As measured, GaN (P63mc) at ambient pressure has a bulk modulus of 210 GPa (isotropic average of measured elastic constants). PBEsol predicts that cubic gallium mononitride (at 3 GPa) has a compression modulus of 201 GPa.
r2SCAN predicts that monoclinic Au1 Pd1 Pt10 (space group C2/m, No. 12) has a compression modulus of 252 GPa.
SevenNet-l3i5 (machine-learned potential) gives orthorhombic C1 Ge3 Si2 (space group Imm2, No. 44) (remark: doubtful: it relaxed to a cell whose proportions differ from the given one's by over 8%) a compression modulus of 73 GPa.
SevenNet-l3i5 (machine-learned potential) predicts that LaYOs2Ge2Si4 (space group Amm2) has a compression modulus of 111 GPa.
PBEsol gives Nb4ZnGeC2 (space group P-6m2) a compression modulus of 186 GPa.
SevenNet-0 (machine-learned potential) predicts that rhombohedral Hg1 Li4 N2 (space group R-3m, No. 166) has a compression modulus of 66 GPa.
LDA predicts that tetragonal As4 Si1 Sn1 Zn2 (space group I-42m, No. 121) has a compression modulus of 72 GPa.
vdW-DF2 gives rhombohedral Al2 Rh1 S6 Sc1 (space group R-3, No. 148) a compression modulus of 69 GPa.
MACE-MPA-0 (machine-learned potential) predicts that triclinic Al1 O1 P1 Se2 Te1 (space group P1, No. 1) has a compression modulus of 23 GPa.
HSE06 predicts that cubic Ca1 Ge1 Sr1 (space group F-43m, No. 216) has a compression modulus of 34 GPa.
SG4 predicts that tetragonal Pt4 S1 Se3 (space group I-42m, No. 121) has a compression modulus of 126 GPa.
PET-OMat-S (machine-learned potential) predicts that tetragonal Ga5 P4 Sb1 (space group I-4, No. 82) has a compression modulus of 66 GPa.